La3FeAl2O9 (P4/mmm); MACE-MPA-0 (machine-learned potential); V/N: 11 Å3/atom
Cu4InBi (P-6m2), at a pressure of 12 GPa; PET-OMat-S (machine-learned potential); V/N: 15 Å3/atom
dhcp Pd (P63/mmc), started as P63/mmc; GFN1-xTB (tight binding); V/N: 16 Å3/atom; vs measured: Pd (Fm-3m): volume = 14.75 Å³/atom (diffraction)
Be3ZnO4 (Amm2); MACE-MPA-0 (machine-learned potential); V/N: 9 Å3/atom
Ba2HfZrO6 (P4/mmm), +1.5% [100] uniaxial strain; DFT-PBE; V/N: 15 Å3/atom
NiAs2 (C2/c); PET-OMAD-S (machine-learned potential); V/N: 17 Å3/atom; vs measured: NiAs2 (Pnnm): volume = 16.29 Å³/atom (diffraction)
W3Pt (Pm-3m); DFT-PBE; V/N: 16 Å3/atom
PbTi2SnO6 (P4/mmm), at a pressure of 6 GPa; DFT-PBE; V/N: 12 Å3/atom